According to SevenNet-0 (machine-learned potential), CuCr2S4 (space group I41/amd) (-1% biaxial strain in the (001) plane) has a V/N of 16.9 A^3/atom. Measurements on unstrained CuCr2S4 (Fd-3m) find a volume of 16.91 Å³/atom (diffraction).
According to DFT (LDA), Nb3MoRu2 (space group No. 123) ((001) in-plane biaxial strain of -1%) has a DOS near EF (about ±0.2 eV) of 0.812 states/eV per atom.
According to r2SCAN+D3(BJ), Ge2H4O2SSe (space group No. 7) (external pressure of 1 GPa) has an orientationally averaged effective hole mass (harmonic average) of 1.014 mₑ.
At the optB88-vdW level, SrNiSn2Ge (space group No. 107) shows a DOS near EF (about ±0.2 eV) of 0.307 states/eV per atom.
According to optB86b-vdW, Al6NP4As (space group No. 156) (external pressure of 8 GPa) has a V/N of 17.9 A^3/atom.
According to HSE12, nickel diselenide (space group No. 12) ((001) in-plane biaxial strain of +2.4%) has a calculated energy band gap of 0.00 eV.
According to r2SCAN+rVV10, ScMnGe (space group Pnma) (remark: not the ground state; doubtful: it includes the strain energy of another functional's geometry) has an energy relative to the P-62m phase of 4.46 meV/atom.
At the DFT (r2SCAN) level, BaLaS2H (space group No. 129) shows a formation energy of -1.89 eV per atom.
At the SevenNet-l3i5+D3(BJ) (machine-learned potential) level, Na2H4InO4F (space group No. 129) shows a formation energy of -1.50 eV per atom.
According to optPBE-vdW, SnSeTe (space group No. 1) (fixed WSeTe cell) has a DOS near EF (about ±0.4 eV) of 0.423 states/eV per atom.
According to SCAN+rVV10, Be8ZrTa3 (space group No. 69) has a V/N of 11.7 A^3/atom.
At the HSE06+D3(BJ) level, C10H10Cl4N2Pt (space group No. 12) shows a calculated energy band gap of 1.98 eV.
At the DFT (PBEsol) level, Sn3Si (space group I-42d) shows a V/N of 24.0 A^3/atom.
According to DFT (PBEsol), SrHfPb2O6 (space group No. 99) (remark: doubtful) has an orientationally averaged effective hole mass (harmonic average) of 1.873 mₑ.
According to DFT (r2SCAN), rutile tin dioxide (space group No. 136) has a V/N of 12.1 A^3/atom. Measurements on it find a volume of 11.91 Å³/atom (diffraction).
At the hybrid DFT (HSE06) level, In2B2As3Sb (space group No. 42) (remark: doubtful: it includes the strain energy of another functional's geometry) shows a formation energy of 0.18 eV per atom.
According to vdW-DF3-opt1, La6Pt2Au (space group P-31m) has a V/N of 33.8 A^3/atom.
According to MACE-MPA-0 (machine-learned potential), MnPd5Sb (space group No. 123) has a formation energy of -0.35 eV per atom.
According to RPA@r2SCAN, Ta4Nb3W (space group No. 123) has a formation energy of 0.00 eV per atom.
According to LDA (VWN), Co4Pt3 (space group No. 139) has a magnetic moment of 1.12 Bohr magnetons per atom.
According to SevenNet-l3i5 (machine-learned potential), HfAu2 (space group No. 139) (external pressure of 9 GPa) (remark: without LO-TO splitting) has a highest phonon wavenumber at q = 0 (without LO–TO splitting) of 146 cm-1.
According to mBEEF, Ga2B2N3As (space group No. 156) has a DOS near EF (about ±0.2 eV) of 0.199 states/eV per atom.
According to DFT (r2SCAN), GdAuGe (space group No. 194) has a V/N of 21.7 A^3/atom.
According to DFT (PBEsol), HfRhP (space group No. 62) ((001) in-plane biaxial strain of +3%) has an E_strain of 30.78 meV/atom and an average in-plane stress (tensile positive) of 10.66 GPa.
At the DFT (PBEsol) level, K8NaLi3P4 (space group No. 44) shows a formation energy of -0.32 eV per atom.
At the DFT (PBEsol) level, FePtNi4 (space group No. 65) ((100) in-plane biaxial strain of +4.5%) shows a DOS near EF (about ±0.2 eV) of 1.098 states/eV per atom, a spin polarisation near the Fermi level of -64.13 %, a highest spin magnetic moment among all atomic sites of 2.916 μ_B, an E_strain of 32.90 meV/atom and an average in-plane stress (tensile positive) of 9.159 GPa.
At the hybrid DFT (HSE06) level, Na2HgSnS2Te2 (space group No. 42) (ε_[001] = +1%, uniaxial) shows an a-axis length of 8.344 Å, a b-axis length of 8.951 Å, a unit-cell edge length c of 13.96 Å, a D_calc of 4.360 g/cm3, a mean nearest-neighbour distance of 2.613 Å and a d_min(Na–first shell) of 2.741 Å.
According to DFT (PBEsol), Ag2Al2SeS3 (space group C2/m) has a me* of 0.49 mₑ.
According to r2SCAN+rVV10, C4H6O4 (space group No. 14) has a V/N of 8.9 A^3/atom. In experiments on it, the volume is 8.82 Å³/atom (260 K, diffraction).
At the PET-MAD-S 1.6 (machine-learned potential) level, La6Bi3PS2 (space group No. 12) shows a G_Hill of 33.80 GPa, a Hill Young's modulus EH of 83.80 GPa, an isotropic Poisson ratio (VRH) of 0.240, a polycrystalline longitudinal sound velocity of 3.778 km/s, a polycrystalline transverse sound velocity of 2.211 km/s and a Debye characteristic temperature from elastic data of 232.0 K.
At the evGW0@PBEsol level, Na4AlGa3O8 (space group No. 1) (fixed Cu4AlGa3O8 cell) shows a calculated direct gap Eg,dir of 6.388 eV.
According to rev-vdW-DF2, Ga2B4N5P (space group No. 156) (fixed Al2B4N5P cell) (remark: doubtful) has a DOS near EF (about ±0.4 eV) of 0.204 states/eV per atom.